We ran r2SCAN+rVV10 on tetragonal Sc3PtNi2 (P4/mmm) and found that its mean atomic volume is 16.1 A^3/atom. We ran PET-OMat-S (machine-learned potential) on orthorhombic PdTe2 (Pnnm) (at the lattice parameters of NiTe2) (remark: without LO-TO splitting) and found that its highest phonon wavenumber at q = 0 (without LO–TO splitting) is 213 cm^-1. When orthorhombic MgRuGa (Pmmm) (under biaxial strain of +1.6% in the (100) plane) is calculated with MACE-MPA-0 (machine-learned potential), the lowest zone-center optical phonon frequency (negative if imaginary) is 137.3 cm^-1. We ran HSE06 hybrid DFT on orthorhombic Sc4Sb2AsTe (Cmmm) and found that its lowest zone-center optical phonon frequency (negative if imaginary) is 74.03 cm^-1. When AlB2-type ScB2 is calculated with HSEsol, the DOS near EF (about ±0.4 eV) is 0.223 states/eV per atom. When tetragonal YCuAu2 (P4/mmm) is calculated with TM, the DOS near EF (about ±0.2 eV) is 0.571 states/eV per atom and the ⟨vF⟩ is 6.083 10⁵ m/s. We ran DFT-LDA on rhombohedral RbLaS2 (R-3m) and found that its mean atomic volume is 28.9 A^3/atom. In the lab, it shows a volume of 30.54 Å³/atom (293 K, diffraction). We ran HSE06 hybrid DFT on Mg5STe4 (R3m) and found that its calculated Eg (direct) is 2.725 eV. We ran HSE06 hybrid DFT on trigonal MgLaNi2Bi2 (P-3m1) and found that its lowest zone-center optical phonon frequency (negative if imaginary) is 56.89 cm^-1. When Cs4H3Br (Pmmm) is calculated with r2SCAN+D4 (remark: doubtful), the orientationally averaged effective hole mass (harmonic average) is 0.973 m0. When KTlSe3 (Cmc21) is calculated with OFR2, the mean atomic volume is 28.6 A^3/atom. When monoclinic NbOClBr2 (C2) is calculated with DFT-LDA (remark: doubtful: it includes the strain energy of another functional's geometry), the formation energy per atom is -1.80 eV/atom. We ran PBEsol+U on cubic MnTiF6 (Fm-3m) (-1% strain applied along the [111] axis) and found that its calculated band-gap energy is 3.15 eV. We ran DFT-LDA on rhombohedral Zr2C (R-3m) and found that its DOS near EF (about ±0.2 eV) is 0.487 states/eV per atom and its ⟨vF⟩ is 4.030 10⁵ m/s. When tetragonal VNb2W3 (P4/mmm) is calculated with PET-MAD-S 1.6 (machine-learned potential), the formation energy per atom is -0.02 eV/atom. We ran r2SCAN+rVV10 on trigonal HgBr2 (P3m1) and found that its lattice parameter along the a axis is 4.036 angstrom, its c-axis lattice parameter is 18.73 angstrom, its ρ_calc is 6.798 g/cc and its ⟨dNN⟩ is 2.822 angstrom. Experimentally, HgBr2 (Cmc21) has a density of 6.05 g/cm³ (298 K). When rutile TiO2 (P4_2/mnm) (strained +5.4% in shear between [110] and [001]) is calculated with GFN1-xTB (tight binding), the calculated Eg (direct) is 1.449 eV. Experimentally, unstrained TiO2 (rutile, P42/mnm) has a smallest direct gap of 3.2 eV. When monoclinic Cu2CdSiS3Se (Cm) is calculated with r2SCAN meta-GGA, the orientationally averaged effective hole mass (harmonic average) is 0.537 m0. We ran r2SCAN meta-GGA on orthorhombic RbLiNa2SeS (Imm2) and found that its mean atomic volume is 26.7 A^3/atom. When Mn2N (P63/mmc) (+1.2% biaxial strain in the (0001) plane) is calculated with HSE12s, the mean atomic volume is 8.9 A^3/atom. When orthorhombic Ga4AlSb3As2 (Imm2) is calculated with HSE06 hybrid DFT, the mean atomic volume is 26.5 A^3/atom. When orthorhombic ZnHgSTe (Pmm2) is calculated with r2SCAN+SOC, the formation energy per atom is -0.48 eV/atom. When orthorhombic ordered Mg0.5Zn0.5O (Pmmn) is calculated with PET-MAD-S 1.6 (machine-learned potential), the mean atomic volume is 9.5 A^3/atom. When tetragonal MgAu2SiSe4 (I-42m) is calculated with HSE06 hybrid DFT, the ρ_calc is 6.372 g/cc, the ⟨dNN⟩ is 2.415 angstrom, the lattice parameter along the a axis is 5.835 angstrom, the c-axis lattice parameter is 11.67 angstrom and the average of the 4 shortest interatomic distances from the Au site is 2.607 angstrom.